DFT results

According to optB86b-vdW, AuCu3-type TmIn3 has a formation energy of -0.40 eV/atom.
As measured, CsCl (Pm-3m) has a cohesive energy of 648 kJ/mol (heats of formation). At the r2SCAN meta-GGA level, alpha-cesium chloride shows a cohesive energy of 3.23 eV per atom.
Experiment gives HgGa2Se4 (I-4) a = 5.715, c = 10.78 Å (defect chalcopyrite, 298 K). At the HSE06 hybrid DFT level, defect chalcopyrite mercury gallium selenide shows a lattice constant a of 5.814 Å and a lattice constant c of 10.915 Å.
As measured, LiGaO2 (Pna21) has a volume of 10.75 Å³/atom (diffraction). According to GGA-PBE, beta-lithium gallate has a volume of 11.2 Å³/atom.
Experiment gives Ce3Al (P63/mmc) a = 7.05, c = 5.462 Å (α, A3). At the rev-vdW-DF2 level, hexagonal Ce3Al shows a lattice constant a of 6.686 Å and a lattice constant c of 5.188 Å.
Experiment gives PbTiO3 (P4mm) a = 3.899, c = 4.153 Å (tetragonal perovskite, 298 K). At the r2SCAN meta-GGA level, tetragonal lead titanate (P4mm, No. 99) shows a lattice constant a of 3.845 Å and a lattice constant c of 4.534 Å.
Experimentally, MnS2 (Pa-3) has a = 6.1 Å (cubic). According to revPBE, hauerite (manganese disulfide) has a lattice constant a of 6.087 Å.
At the MS2 level, B19 TiPd (Pmma, No. 51) shows a spin moment of Ti of 0.00 μB.
As measured, CeAl2 (Fd-3m) has an ordered moment of 0.89 μB (for Ce, maximum value in modulated-moment structure). At the HSE06 hybrid DFT level, cubic Laves phase cerium dialuminide shows a spin moment of Ce of 1.11 μB.
At the CAM-B3LYP level, corundum-type Mg4Ta2O9 (P-3c1, No. 165) (r2SCAN-optimized structure) shows a theoretical least direct gap of 9.19 eV.
In experiments on CdF2 (Fm-3m), the electronic permittivity is 2.4 (fluorite, 80 K). According to HSE06 hybrid DFT, cubic cadmium fluoride has an electronic permittivity of 2.51.
At the CAM-B3LYP level, KBaB5O9 (P21/c, No. 14) (r2SCAN-optimized structure) shows a theoretical least direct gap of 9.86 eV.
According to revPBE+D3, Ag2Nb(S2)(P2S6) (Pnma, No. 62) has a formation energy of -0.40 eV/atom.
According to GGA-PBE, Ba4Ga4SnSe12 (P-421c, No. 114) has a formation energy of -1.19 eV/atom.
According to LC-ωPBE, orthorhombic lanthanum indate (Pnma, No. 62) (r2SCAN-optimized structure) has a theoretical least direct gap of 9.66 eV.
In experiments on MnS (F-43m), the ordered moment is 5 μB (β, for Mn, 4.7 K). At the HSE06 hybrid DFT level, zincblende manganese sulfide shows a spin moment of Mn of 4.30 μB.
At the rev-vdW-DF2 level, blue bronze K3Mo10O30 shows a net magnetic moment of 0.00 μB/atom.
In the lab, BeH2 (Ibam) shows a volume of 8.09 Å³/atom (diffraction). According to B3LYP, α-beryllium hydride has a volume of 8.5 Å³/atom.
Experiment gives TaPt3 (P21/m) a volume of 15.35 Å³/atom (diffraction). At the PET-MAD (a learned potential that was trained on r²SCAN), at its own relaxed structure and not DFT's level, TaPt3 (P21/m) shows a volume of 15.6 Å³/atom.
According to DD-r²SCANH with r²SCAN's spin-orbit coupling, K4Nb2S11 (Pca21) (on the r2SCAN+rVV10 structure) has a theoretical band gap of 2.99 eV.
In experiments on YbB6 (Pm-3m), the Debye temperature is 450 K (diffraction, x-ray). At the vdW-DF3-opt2 level, ytterbium hexaboride (YbB6) (Pm-3m, No. 221) shows a longitudinal speed of sound of 6.85 km/s, a transverse speed of sound of 3.78 km/s and a Debye temperature of 530 K.
According to revTPSS, manganese germanium diphosphide chalcopyrite has a spin moment of Mn of 3.58 μB.
Experiment gives Ca3Fe2Si3O12 (Ia-3d) a = 12.048 Å (andradite, synthetic end member). According to vdW-DF2, andradite (Ca3Fe2Si3O12) has a lattice constant a of 12.321 Å.
In experiments on NdFeO3 (Pnma), the optical gap is 2.06 eV (orthorhombic). According to PBE0, NdFeO3 (Pnma) (remark: 4f levels left out) has a theoretical least direct gap of 4.38 eV.
According to PBE0, Ba2BiInSe5 (Cmc21, No. 36) (r2SCAN+rVV10 optimized structure) has a theoretical least direct gap of 2.73 eV.
In the lab, Ba4Cu3Ge20 (Pm-3n) shows a Debye temperature of 306 K (clathrate, calorimetric, heat capacity). At the revPBE+D3 level, type-I clathrate Ba4Cu3Ge20 shows a longitudinal speed of sound of 4.07 km/s, a transverse speed of sound of 2.15 km/s and a Debye temperature of 253 K.
According to vdW-DF3-opt2, Pb2MnO4 (P-421c) has a spin moment of Mn of 2.32 μB.
Measurements on Ru (P63/mmc) find a bulk modulus of 316 GPa. At the PET-MAD, Reuss's bound at 300 K, on a structure that the potential relaxed and DFT didn't level, hcp ruthenium (P63/mmc, No. 194) shows a bulk modulus of 255 GPa.
Experiment gives Cs2Hg3S4 (Ibam) a band gap of 2.81 eV (direct). At the r²SCANh level, Cs2Hg3S4 (Ibam) shows a theoretical least direct gap of 2.90 eV.
When CuSO4·5H2O (P-1) is measured, a = 5.968, b = 6.096, c = 10.637 Å (single crystal, 100 K, single-crystal X-ray diffraction, on the paper's own axes). According to PBE+D3, CuSO4·5H2O (P-1, No. 2) has a lattice constant a of 5.964 Å, a lattice constant b of 6.004 Å, a lattice constant c of 10.866 Å, a cell angle α of 77.79 degrees, a cell angle β of 82.43 degrees and a cell angle γ of 73.32 degrees.
At the PBE+D3 level, MgTe2O5 (Pbcn, No. 60) shows an electronic permittivity of 4.63.
Measurements on Li2WO4 (R-3) find a = 14.361 Å (trigonal, 300 K, powder XRD). At the PBE+D3 level, phenacite-type lithium tungstate shows a lattice constant a of 14.349 Å and a lattice constant c of 9.575 Å.